Computed values

Task: estimate the PBEsol result for TiNiSi in C2/m.
Answer: mean atomic volume 13.0 Å^3/atom
In experiments on TiNiSi (Pnma), the volume is 13.19 Å³/atom (diffraction).

Task: estimate the GFN1-xTB (tight binding) result for In2PAs in P3m1.
Answer: mean atomic volume 27.3 Å^3/atom

Task: estimate the r²SCAN result for Cd5ZnSe2Te4 in P3m1.
Answer: calculated E_g 0.76 eV

Task: estimate the LDA result for K2LiScI2Br4 in I4/m (remark: doubtful: it includes the strain energy of another functional's geometry).
Answer: formation energy referenced to the I4/m phases of K2LiScBr6 and K2LiScI6 -3.396 meV atom⁻¹

Task: estimate the r²SCAN result for Cu2HgSnSe3Te in Cm (biaxially strained by -1% in the (010) plane).
Answer: mean density of states in a window of roughly ±0.2 eV centred on E_F 0.063 states/eV per atom, strain energy E_s 1.575 meV atom⁻¹ and average in-plane stress (tensile positive) -0.961 GPa

Q: What does r²SCAN+rVV10 give for SrNiSn3 in Fmm2?
A: The mean density of states in a window of roughly ±0.4 eV centred on E_F is 0.341 states/eV per atom.

Task: estimate the HSE06 result for RhPt2 in Immm.
Answer: softest optical mode frequency at q = 0 (negative if unstable) 110.8 1/cm

Q: What does PBEsol give for Ga2Se3 in I41md (+2.4% biaxial strain in the (001) plane)?
A: The softest optical mode frequency at q = 0 (negative if unstable) is 40.16 1/cm, the average electronic part of the relative permittivity is 6.093, the isotropically averaged refractive index n(λ → ∞) is 2.468 and the signed birefringence (n_ε − n_ω) is -0.119.
Experiment gives unstrained Ga2Se3 (F-43m) a refractive index of 2.7 (Wemple-DiDomenico fit to the index from reflectance below the gap). Experiment gives unstrained Ga2Se3 (phase not stated) an electronic permittivity of 8.9.

Task: estimate the PBEsol result for Hg3Cd5S8 in R3m.
Answer: elastic stiffness coefficient c33 94.22 GPa, elastic stiffness coefficient c44 14.60 GPa, ν (Hill average) 0.373, longitudinal acoustic velocity (polycrystalline average) 3.761 km s⁻¹, transverse elastic wave velocity in the polycrystal 1.693 km s⁻¹ and Debye temperature Θ_D from the average sound velocity 194.6 K

Q: What does MACE-MPA-0 (machine-learned potential) give for BaAl2SiSe6 in P1 (-1.2% biaxial strain in the (010) plane)?
A: The mean atomic volume is 27.2 Å^3/atom.

Q: What does r²SCAN give for 4H-silicon carbide in P6_3mc (biaxially strained by -1% in the (10-10) plane) (remark: without LO-TO splitting)?
A: The ω_max(Γ) is 950 1/cm.
Measurements on unstrained SiC (3-layer polytype, F-43m) find a highest zone-centre phonon of 795 cm⁻¹ (Raman).

Task: estimate the SevenNet-l3i5 (machine-learned potential) result for BaZrSb2O8 in P-3m1.
Answer: ΔE_f -2.00 eV atom⁻¹

Q: What does MS0 give for Sn2GeSSe5 in P3m1 (remark: doubtful: the gap is so narrow that the bands may be inverted)?
A: The hole effective mass m_h* harmonically averaged over directions is 0.576 m_e.

Q: What does PBEsol give for GaAlB2P4 in Pm?
A: The mean atomic volume is 15.7 Å^3/atom.

Task: estimate the r²SCAN+D3(BJ)-ATM result for InAlWO6 in P-31c (biaxially strained by +3% in the (0001) plane).
Answer: softest optical mode frequency at q = 0 (negative if unstable) 103.5 1/cm, average electronic part of the relative permittivity 4.732, isotropically averaged refractive index n(λ → ∞) 2.175 and signed birefringence (n_ε − n_ω) -0.154

Task: estimate the HSE06 result for Na2ScF5 in Immm (at 6 GPa).
Answer: calculated smallest direct gap 8.545 eV

Task: estimate the PBEsol result for Li2Be2PSb in P4mm (remark: without LO-TO splitting).
Answer: ω_max(Γ) 545 1/cm

Task: estimate the PET-MAD-S 1.6 (machine-learned potential) result for Al3B2Sb5 in R3m.
Answer: average lattice thermal conductivity at room temperature 27.73 W/(m·K), κ_ph(300 K) perpendicular to the c axis 31.01 W/(m·K) and isotopically pure lattice thermal conductivity κ_pure at room temperature, averaged over x, y and z 28.91 W/(m·K)

Task: estimate the r²SCAN result for GaGeP in P3m1 (remark: doubtful).
Answer: average electron effective mass 0.17 m_e

Task: estimate the r²SCAN result for scandium monogermanide (ScGe) in Cmcm (+1.6% (001) biaxial strain, out-of-plane dimension fixed).
Answer: softest optical mode frequency at q = 0 (negative if unstable) 109.5 1/cm

Q: What does PBEsol give for Mg2PbGeAs4 in I-4?
A: The K_0 is 51 GPa.

Task: estimate the r²SCAN result for ZrIrZnIn in F-43m.
Answer: softest optical mode frequency at q = 0 (negative if unstable) 98.19 1/cm

Q: What does r²SCAN give for MgHg3S4 in P-43m?
A: The a-axis lattice constant is 5.863 Å, the D_calc is 6.215 g/cm3 and the mean nearest-neighbor separation is 2.497 Å.

Task: estimate the rVV10 result for MgV2I6 in C2/m.
Answer: average electron effective mass 1.25 m_e